First-principles data

According to PBE, the Si₂GeN₄ (010) surface [P2₁/m] (d_slab = 7.4 Å) has an ionization potential of 5.80 eV.
At the r2SCAN level, the 4H-zinc selenide (10-10) surface (d_slab = 3.4 Å) shows an average nearest-neighbor distance ⟨dNN⟩ of 2.367 Å, a separation of the film's two opposite outermost atomic planes of 2.205 Å and a minimum distance between any two atoms of 2.366 Å.
At the PBEsol level, a neutral La interstitial in La2O3 [P-3m1] (under -1% of biaxial strain in the (0001) plane, 30-atom cell) shows a largest atomic shift in the host crystal of 0.290 Å.
At the r2SCAN+D3(BJ)-ATM level, the Ta₆C₅Si (100) surface [C2/m] (d_slab = 14.6 Å) shows a work function Φ of 3.93 eV.
At the PBE level, Se substituting for Cl in rock-salt KCl [Fm-3m] (1 in 16) shows a total magnetization of the cell of 1 Bohr magnetons.
According to r2SCAN+rVV10, tetragonal perovskite sodium tantalate (remark: doubtful: it includes the strain energy of another functional's geometry) has a formation enthalpy of -2.96 eV per atom. Experimentally, NaTaO3 (orthorhombic perovskite, Pnma) has a formation enthalpy of -1378 kJ/mol (powder, 298 K, oxide melt solution calorimetry with thermochemical cycle).
At the PBE level, a neutral Si vacancy in diamond cubic Si [Fd-3m] (32-atom cell, from the pure elements) shows an E_f of 3.75 eV. In the lab, Si (Fd-3m) shows a vacancy formation energy of 3.6 eV (EPR).
At the r2SCAN level, the (100) surface of Ni2CuSn [Ama2] (8.5 Å film) shows a density of states within about 0.2 eV of the Fermi energy of 0.630 states/eV per atom.